{"formula": "Ag₃B₅O₉", "sg": "#19", "xc": "hybrid DFT (HSE06)", "calculated band gap Eg [eV]": 3.25}
{"formula": "BaIn₂Te₄", "sg": "#66", "xc": "hybrid DFT (HSE06)", "calculated band gap Eg [eV]": 1.83}
{"formula": "Ga₂MgS₅Zn", "sg": "#6", "xc": "hybrid DFT (HSE06)", "calculated band gap Eg [eV]": 1.95}
{"formula": "CaCdHf₂O₆", "sg": "#148", "xc": "hybrid DFT (HSE06)", "calculated band gap Eg [eV]": 5.24}
{"formula": "Ag₆Ba₂Cd₈Pt₃", "sg": "#166", "xc": "r2SCAN-L", "calculated band gap Eg [eV]": 0.00}
{"formula": "half-Heusler PtSnTi", "sg": "#216", "xc": "hybrid DFT (HSE06)", "calculated band gap Eg [eV]": 1.33}
{"formula": "As₆Be₃Ge₂Si", "sg": "#33", "xc": "r2SCAN+rVV10", "calculated band gap Eg [eV]": 0.83}
{"formula": "ordered Zr₀.₅Ti₀.₅N", "sg": "#123", "xc": "DFT (r2SCAN)", "calculated band gap Eg [eV]": 0.00}
{"formula": "InN", "sg": "Pm-3n", "experiment": "InN (phase not stated): band gap 0.7 eV (approximate, revised value)", "xc": "r2SCAN+rVV10", "calculated band gap Eg [eV]": 0.17}
{"formula": "B₂C₄KN", "sg": "#2", "xc": "r2SCAN+rVV10", "calculated band gap Eg [eV]": 0.47}
{"formula": "FeNiSb₂Th₂", "sg": "#122", "xc": "hybrid DFT (HSE06)", "calculated band gap Eg [eV]": 0.83}
{"formula": "As₂BaTh", "sg": "#166", "xc": "hybrid DFT (HSE06)", "calculated band gap Eg [eV]": 0.65}
{"formula": "B₂O₅Th", "sg": "#14", "xc": "hybrid DFT (HSE06)", "calculated band gap Eg [eV]": 6.69}
{"formula": "Br₅Pr₃Si", "sg": "#12", "xc": "hybrid DFT (HSE06)", "remark": "4f levels left out", "calculated band gap Eg [eV]": 1.59}
{"formula": "Cl₈In₂Mg₃", "sg": "#194", "xc": "hybrid DFT (HSE06)", "calculated band gap Eg [eV]": 3.70}
{"formula": "AgIMgSe", "sg": "#29", "xc": "r2SCAN+rVV10", "calculated band gap Eg [eV]": 2.50}
{"formula": "AsBeK", "sg": "#194", "xc": "hybrid DFT (HSE06)", "calculated band gap Eg [eV]": 1.71}
{"formula": "WMoP2N2", "sg": "Pmc21", "xc": "hybrid DFT (HSE06)", "calculated band gap Eg [eV]": 1.58}
{"formula": "Fe4SiSb2", "sg": "I4/mcm", "xc": "DFT (r2SCAN)", "calculated band gap Eg [eV]": 0.00}
{"formula": "Al₉BaCsMg₇N₁₆Sr₂", "sg": "#1", "xc": "hybrid DFT (HSE06)", "calculated band gap Eg [eV]": 3.59}
{"formula": "MnN", "sg": "#167", "xc": "DFT (r2SCAN)", "calculated band gap Eg [eV]": 0.00}
{"formula": "BaPbSe2", "sg": "C2/c", "xc": "DFT (r2SCAN)", "calculated band gap Eg [eV]": 2.00}
{"formula": "Cu₃KS₂", "sg": "#12", "experiment": "band gap 1.46 eV (powder, UV-vis absorption)", "xc": "hybrid DFT (HSE06)", "calculated band gap Eg [eV]": 1.53}
{"formula": "N₂₄P₇ReZn₁₆", "sg": "#6", "xc": "r2SCANh", "calculated band gap Eg [eV]": 1.57}
{"formula": "N₁₁Ti₉", "sg": "#123", "xc": "DFT (r2SCAN)", "calculated band gap Eg [eV]": 0.00}
{"formula": "ordered PbZr₀.₇₅Ti₀.₂₅O₃", "sg": "#6", "xc": "DD-RSH-CAM with spin-orbit coupling", "calculated band gap Eg [eV]": 4.12}
{"formula": "GaNbO₆Zr", "sg": "#150", "xc": "hybrid DFT (HSE06)", "calculated band gap Eg [eV]": 4.72}
{"formula": "Li3CuHgZnSnSiS8", "sg": "P2", "xc": "hybrid DFT (HSE06)", "calculated band gap Eg [eV]": 2.50}
{"formula": "AsHf₂Se₂Tl", "sg": "#164", "xc": "r2SCAN+rVV10", "calculated band gap Eg [eV]": 0.00}
{"formula": "HfMgN₂", "sg": "#141", "xc": "G0W0 with spin-orbit coupling", "calculated band gap Eg [eV]": 1.86}
{"formula": "CuO₂₄Zn₂₃", "sg": "#65", "xc": "r2SCANh", "calculated band gap Eg [eV]": 2.03}
{"formula": "CeGe₂₄O₇₂Si₁₁", "sg": "#3", "xc": "hybrid DFT (HSE06)", "calculated band gap Eg [eV]": 4.22}